First-principles data

With LDA, we obtain for bismuth oxide (Bi2O3) (R-3c) a ΔHf of -1.21 eV atom⁻¹. Experiment gives Bi2O3 (P21/c) a formation enthalpy of -1.19 eV/atom.
With PBEsol, we obtain for Pt3Sn (Pm-3m) (in the unit cell of VPt3) a DOS within ~0.2 eV of EF of 0.276 states/eV per atom.
Calculations on HfSi3C2Ge2 (P3m1) with GFN1-xTB (tight binding) yield a DOS within ~0.2 eV of EF of 0.360 states/eV per atom.
Calculations on Ga5Ca (F-43m) with LDA yield a calculated band gap of 0.00 eV.
With PET-OMat-S (machine-learned potential), we obtain for TaMo (R-3m) a relative energy vs. Cmmm ordering of -17.50 meV atom⁻¹.
With r²SCAN, we obtain for ZrHf2O6 (Immm) a calculated band gap of 4.01 eV.
Calculations on Al3Rh (Pm-3m) with PBE (remark: without LO-TO splitting) yield an ω_max(Γ) of 356 cm-1.
Calculations on NiPtGeSi (Pm) with r²SCAN yield a DOS within ~0.2 eV of EF of 0.269 states/eV per atom.
With PBE, we obtain for stishovite (silica) ([110] axis strained uniaxially by +1.2%) a volume of 8.1 Å3/atom. Measurements on unstrained SiO2 (P42/mnm) find a volume of 7.79 Å³/atom (diffraction).
With HSE06@PBE, we obtain for NbTaO5 (Pm) (+2% (001) biaxial strain) a calculated minimum vertical band gap of 3.907 eV.
Calculations on L12 Pt3Mn (Pm-3m) with PBEsol yield a bulk modulus B0 of 250 GPa.
Calculations on Nb2TaAsO10 (Pm) (at a pressure of 4 GPa) with PBEsol yield a calculated minimum vertical band gap of 0.797 eV.
With PBE, we obtain for rutile HfO2 (P42/mnm) a ΔHf of -3.44 eV atom⁻¹. Experiment gives HfO2 (monoclinic, P21/c) a formation enthalpy of -1113 kJ/mol, or -3.845 eV/atom (298 K).
Calculations on GeTi3O8 (R3m) ((0001) plane strained biaxially by +3.6%, remaining dimensions unchanged) with LDA yield a calculated minimum vertical band gap of 3.224 eV.
Calculations on spinel tin nitride (Fd-3m) with PBE0@PBE yield a calculated band gap of 2.20 eV. When Sn3N4 (Fd-3m) is measured, the band gap is 1.6 eV (powder, soft X-ray absorption and emission spectroscopy).
Calculations on α-ZrSi (Pnma) with PBEsol yield a DOS within ~0.4 eV of EF of 0.311 states/eV per atom.
Calculations on WTiSi4 (Amm2) (-3.6% (001) biaxial strain) with r²SCAN yield a lattice parameter a of 3.711 Å, a lattice parameter b of 3.250 Å, a c lattice constant of 13.64 Å, a density ρ of 6.944 g cm⁻³, a mean NN distance of 2.485 Å and a min. W–1NN distance of 2.571 Å.
With PBEsol, we obtain for a sheet of Al5Ga3Te4Se4 (-1.6% biaxial strain in its plane) (remark: doubtful) a conduction band minimum below the vacuum level of 3.85 eV.
Calculations on chromium sulfide bromide (CrSBr) (Pmmn) (at a pressure of 4 GPa) with LDA yield a maximum local spin moment of 2.638 μB. As measured, CrSBr (orthorhombic FeOCl-type, Pmmn) at ambient pressure has an ordered moment of 3.09 μB (for Cr, 1.8 K, neutron powder diffraction).
With SCAN, we obtain for Al2Li3 (R-3m) (+2% (0001) biaxial strain) a DOS within ~0.2 eV of EF of 0.191 states/eV per atom.
Calculations on C15 MgZn2 (Fd-3m) with PBE yield a minimum optical phonon frequency ω_min at the Γ point (imaginary modes negative) of 70.60 cm-1.
Calculations on SnZrPb2Se6 (Cm) with HSE06@PBE yield a calculated band gap of 1.38 eV.
Calculations on Ru7Ti2Ta5 (P4/mmm) (-0.75% (001) biaxial strain) with PET-OMat-S (machine-learned potential) yield an energy difference ΔE with respect to the unstrained lattice of 1.572 meV atom⁻¹ and a ⟨σ∥⟩ (tension positive) of -2.175 GPa.
With PBE+D3(BJ), we obtain for Al4Se3Te3 (P2/m) a lattice parameter a of 6.630 Å, a lattice parameter b of 3.764 Å, a c lattice constant of 9.643 Å, a density ρ of 5.021 g cm⁻³, a mean NN distance of 2.573 Å and a β angle of the conventional unit cell of 91.12 °.
With PBE, we obtain for double perovskite BYNO a lattice parameter a of 8.504 Å, a density ρ of 5.967 g cm⁻³ and a mean NN distance of 2.231 Å. In the lab, it shows a = 8.441 Å (X-ray powder diffraction) and a density of 6.11 g/cm³.
Calculations on PtHfS4 (P3m1) (in the unit cell of HfSnS4) with HSE06 yield a calculated minimum vertical band gap of 2.287 eV.
Calculations on MoVSTe3 (P3m1) (in the unit cell of WMoSTe3) with HSEsol yield a magnetic moment per atom of 0.17 μB per atom.
With PBEsol, we obtain for Ge3Si5 (P3m1) (-1.5% biaxial strain in the (0001) plane, other dimensions held) a mean NN distance of 2.356 Å, a min. Ge–1NN distance of 2.366 Å and a distance from Ge to its farthest first-shell neighbor of 2.449 Å.
Calculations on CaSrO2 (R-3m) with PBE yield a lattice parameter a of 3.544 Å, a c lattice constant of 17.40 Å, a density ρ of 4.203 g cm⁻³, a mean NN distance of 2.485 Å, a min. Ca–1NN distance of 2.462 Å and a distance from Ca to its farthest first-shell neighbor of 2.462 Å.
Calculations on Ga3AsSb2 (P3m1) with LDA yield an electronic density of states at the Fermi level N(EF) of 0.026 states/eV per atom.
With PBE, we obtain for PdCuTi4 (P4/mmm) (remark: doubtful) a DOS within ~0.2 eV of EF of 1.613 states/eV per atom.
Calculations on PtSTe (P-6m2) with r2SCAN+rVV10 yield a DOS within ~0.2 eV of EF of 0.526 states/eV per atom.